rev-vdW-DF2 predicts that ZnAl2SnO6 (space group #164) has an elastic tensor component C44 of 43.41 GPa and a νH of 0.246.
optB86b-vdW gives Al4In3Ga (space group #123) a density of electronic states g(E) within roughly 0.2 eV on either side of the Fermi level of 0.436 states/eV per atom.
DFT-HSE06 predicts that Fr2KYBr6 (space group Fm-3m) has a calculated band gap of 5.34 eV.
PET-OMAD-S (machine-learned potential) gives A15 Mo3Ge a ΔHf of -0.21 eV atom⁻¹. Experiment gives it a formation enthalpy of -21 kJ/mol.
DFT-PBEsol predicts that LuCo2 (space group I41/amd) (remark: doubtful) has a V/N of 14.0 Å³ per atom. In the lab, LuCo2 (Fd-3m) shows a volume of 15.06 Å³/atom (diffraction).
DFT-PBEsol predicts that MgAgO2 (space group #65) has a V/N of 11.0 Å³ per atom.
DFT-r2SCAN predicts that Ba2Au4ZnGaIn2 (space group C222) (+1% biaxial strain in the (001) plane) has a frequency of the lowest Γ-point optical mode (negative values denote imaginary frequencies) of 23.06 cm^-1.
DFT-PBEsol gives BaMg2Au (space group R3m) a density of electronic states g(E) within roughly 0.2 eV on either side of the Fermi level of 0.621 states/eV per atom, a mean Fermi velocity ⟨vF⟩ of 4.963 10⁵ m/s, a polycrystalline shear modulus in the Voigt-Reuss-Hill approximation of 13.56 GPa, an E_VRH of 35.65 GPa, an elastic tensor component C11 of 66.68 GPa and an elastic tensor component C12 of 34.05 GPa.
PBEsol+DMFT gives V3Ta2WC6 (space group #99) a largest long-lived d-shell local moment in the paramagnetic state of 0.214 μ_B, an instantaneous d-shell moment (maximum over sites) of 1.784 μ_B and an effective mass enhancement of 1.193.
DFT-r2SCAN predicts that Gd3YO (space group #221) (under 0.5 GPa) has a calculated band gap of 0.00 eV.
DFT-PBEsol gives In2GaAlSb4 (space group #25) a ΔHf of -0.07 eV atom⁻¹.
r2SCAN+D3(BJ)-ATM predicts that B4 magnesium selenide has a frequency of the lowest Γ-point optical mode (negative values denote imaginary frequencies) of 59.27 cm^-1, a direction-averaged optical dielectric constant of 4.239, a long-wavelength refractive index n∞ averaged over polarisation directions of 2.059 and a ne − no of 0.024. In the lab, MgSe (rock salt, Fm-3m) shows a refractive index of 2.44 (at 589 nm). In the lab, MgSe (rock-salt, Fm-3m) shows an electronic permittivity of 5.95.
DFT-r2SCAN predicts that Hf2ZrRh6Ga3 (space group Immm) has a V/N of 15.4 Å³ per atom.
PET-MAD-S 1.6+D3(BJ) (machine-learned potential) gives Sc2AlN3 (space group #139) (under 4.5 GPa) (remark: without LO-TO splitting) a maximum zone-center phonon frequency (no LO-TO splitting) of 759 cm^-1.
DFT-r2SCAN gives Cd4HgSe5 (space group #82) a ΔHf of -0.66 eV atom⁻¹.
B3PW91 gives Ag3Co3Se5S (space group #8) (remark: doubtful: it includes the strain energy of another functional's geometry) a ΔH_mix relative to AgCoS2 (R-3m) and AgCoSe2 (R-3m) of 6.353 meV per atom.
DFT-HSE06 predicts that RbNbO3 (space group R3m) has a calculated smallest direct gap of 5.111 eV.
TM predicts that CdAs2 (space group I4122) (-2.25% uniaxial strain along [110]) has a tension-positive uniaxial stress of -1.450 GPa.
B3LYP predicts that Li2MgSnSe3S (space group #1) has a calculated band gap of 3.10 eV.
DFT-r2SCAN predicts that Au2AgCu (space group #123) has a density of electronic states g(E) within roughly 0.2 eV on either side of the Fermi level of 0.265 states/eV per atom, a mean Fermi velocity ⟨vF⟩ of 11.38 10⁵ m/s, a directionally averaged bare plasma frequency of 8.582 eV, an ab-plane unscreened plasma frequency of 9.009 eV, an intraband plasma energy for polarisation parallel to the c axis of 7.655 eV and a direction-averaged ρλ of 8.770 10⁻¹⁶ Ω m².
DFT-r2SCAN predicts that Mn2Ge (space group P63/mmc) (+1% biaxial strain in the (0001) plane, other dimensions held) has a calculated band gap of 0.00 eV.
PBEsol+DMFT gives HfFe4Pd (space group #216) (shear strain of +2.25% between the [110] and [001] directions) a largest long-lived d-shell local moment in the paramagnetic state of 1.580 μ_B, an instantaneous d-shell moment (maximum over sites) of 2.268 μ_B and an effective mass enhancement of 3.559.
DFT-r2SCAN predicts that Sr2YAgS4 (space group #10) (keeping the Sr2YAgSe4 lattice) has a calculated band gap of 1.60 eV.
r2SCAN+rVV10 gives Sn3MgO4 (space group #38) (shear strain of +4.5% between the [010] and [100] directions) an average nearest-neighbor distance of 2.090 angstrom, a minimum distance from Sn to its nearest neighbors of 2.183 angstrom and a maximum first-shell bond length around tin of 2.230 angstrom.
DFT-PBEsol predicts that Y6ZnGeN8 (space group P-42m) has an elastic tensor component C13 of 109.9 GPa, an elastic tensor component C33 of 135.7 GPa, an elastic tensor component C44 of 39.48 GPa, a νH of 0.390, a longitudinal acoustic velocity (polycrystalline average) of 5.599 km s⁻¹ and a polycrystalline transverse sound velocity of 2.378 km s⁻¹.
DFT-HSE06 predicts that Nb3RuCN3 (space group #6) has a calculated band gap of 0.00 eV.
rev-vdW-DF2 predicts that CeFeGe3 (space group #107) (+1% uniaxial deformation along [001]) (remark: doubtful: the average over energy may be far from the value at the Fermi level itself, and can even change the other way) has a density of electronic states g(E) within roughly 0.2 eV on either side of the Fermi level of 1.625 states/eV per atom.
MS-PBEl predicts that CuAgCdSnS4 (space group #82) has a calculated band gap of 0.19 eV.
PET-MAD-S 1.6 (machine-learned potential) predicts that CdZnSSe (space group #156) (-0.8% equibiaxial strain in (0001)) has a ΔE vs. the undeformed cell of 1.011 meV per atom and an average in-plane stress (tensile positive) of -0.847 GPa.
HSE06+D3 predicts that InGaSe2 (space group P3m1) has a calculated band gap of 1.35 eV.
WC predicts that Sr2Mg2PdPtSi4 (space group #21) (+2.25% equibiaxial strain in (100)) has a density of electronic states g(E) within roughly 0.2 eV on either side of the Fermi level of 0.338 states/eV per atom.
r2SCAN-L predicts that CsGeTeS2 (space group P1) has a ΔHf of -0.67 eV atom⁻¹.